r²SCAN predicts that CdZn3O4 (space group P-4m2) has a theoretical bandgap energy of 0.64 eV. Experimentally, CdZn3O4 (alloy, P63mc) has a band gap of 2.46 eV (film, near-band-edge luminescence).
B1WC predicts that Y6MoO12 (space group R-3) has a theoretical bandgap energy of 3.80 eV.
non-SCC DFTB+LJ (tight binding) predicts that C24H16 (space group P21) (at 2 GPa) has a theoretical bandgap energy of 1.63 eV. Measurements on C24H16 (P21) find an optical gap of 2.21 eV (film, UV-vis absorption onset).
HSE06 gives BFO (space group R-3c) a theoretical bandgap energy of 2.10 eV.
WC gives TiPt5P (space group P4/mmm) a theoretical bandgap energy of 0.00 eV.
HSE06 predicts that VCrCo6 (space group P-6m2) has a theoretical bandgap energy of 0.00 eV.
r²SCAN+rVV10 predicts that p-chloranil (C6Cl4O2) (+1.5% biaxial strain in the (001) plane, other dimensions held) has a theoretical bandgap energy of 1.54 eV.
HSE06 predicts that Ge4Se3Te (space group Pm) (+1.6% uniaxial strain along [010]) has a theoretical bandgap energy of 1.06 eV.
HSE06 gives Zn6SSeTe4 (space group Cm) a theoretical bandgap energy of 2.05 eV.
r²SCAN0 predicts that CaSnBi2O8 (space group Imm2) has a theoretical bandgap energy of 1.30 eV.
HSE06 predicts that UFeS3 (space group Cmcm) (+2.4% uniaxial strain along [001], other dimensions held) (remark: doubtful: the cell isn't fully relaxed) has a theoretical bandgap energy of 1.64 eV.
sX-LDA predicts that HfMoNb (space group P4/nmm) has a theoretical bandgap energy of 0.00 eV.
CAM-B3LYP gives CsAs4N3O6 (space group P6/mmm) (+1.8% shear strain between [1-100] and [11-20]) a theoretical bandgap energy of 6.87 eV.
HSE06 gives BaSrIn2P2 (space group P-3m1) (on the lattice of BaSrAg2P2) a theoretical bandgap energy of 0.00 eV.
LDA predicts that SnPt2Se6 (space group C2/m) has a theoretical bandgap energy of 0.43 eV.
PBEsol predicts that orthorhombic AgCNS (+1% biaxial strain in the (001) plane) has a theoretical bandgap energy of 2.14 eV. In experiments on AgCNS (C2/c), the band gap is 3.4 eV (powder, nanostructure, diffuse reflectance).
mBJ predicts that InYAl2N4 (space group P3m1) (-1.5% biaxial strain in the (0001) plane) has a theoretical bandgap energy of 2.38 eV.
PBE0 gives carbon dioxide (space group Cmce) a theoretical bandgap energy of 9.22 eV.
LDA predicts that Cu2HgGeSe2Te2 (space group Amm2) (+1.2% uniaxial strain along [100]) has a theoretical bandgap energy of 0.00 eV.
PBEsol gives Pd4PtNi5 (space group C2/m) (on the lattice of Fe4PtNi5) a theoretical bandgap energy of 0.00 eV.
r²SCAN gives VPd (space group P4/mmm) (on the lattice of VAu) a theoretical bandgap energy of 0.00 eV.
CAM-B3LYP gives Cd2Mn2SSe3 (space group P1) (+2.4% uniaxial strain along [001], other dimensions held) a theoretical bandgap energy of 4.87 eV.
r²SCAN gives AsTe (space group Fm-3m) (+3.6% shear strain between [001] and [110]) a theoretical bandgap energy of 0.00 eV.
optPBE-vdW gives RhNiCu2Al4 (space group Immm) a theoretical bandgap energy of 0.00 eV.
HSE06 gives Hf3NbCN3 (space group Amm2) a theoretical bandgap energy of 0.00 eV.
HSE06 gives HgMnSSe (space group Cm) (on the lattice of HgZnSSe) a theoretical bandgap energy of 1.01 eV.
HSE06 gives Sr2ZnO2Cl2 (space group C2/m) a theoretical bandgap energy of 5.43 eV. In experiments on Sr2ZnO2Cl2 (I4/mmm), the band gap is 3.66 eV (powder, 295 K, diffuse reflectance).
HSE06 gives Al3VC2P2 (space group P-3m1) a theoretical bandgap energy of 0.00 eV.
r²SCAN0 gives AlGaN2 (space group P3m1) (P3m1 order with 12% unlike pairs) a theoretical bandgap energy of 4.77 eV.
revTPSS gives lead monoxide (space group P4/nmm) a theoretical bandgap energy of 1.58 eV. Experiment gives it a band gap of 1.9 eV (tetragonal, indirect).
HSE06+D3(BJ) gives Pd3TaTeSe7 (space group Pm) (+2.4% uniaxial strain along [001]) a theoretical bandgap energy of 0.00 eV.
HSE06 gives In3GaPAs3 (space group P3m1) (+1.5% biaxial strain in the (0001) plane, other dimensions held) a theoretical bandgap energy of 0.44 eV.